At the DFT (PBEsol) level, cuprite (Cu₂O) (remark: without LO-TO splitting) shows a maximum zone-center phonon frequency (no LO-TO splitting) of 654 cm⁻¹. When it is measured, the highest zone-centre phonon is 605 cm⁻¹ (cuprite, single crystal, infrared reflectance with Kramers-Kronig transformation).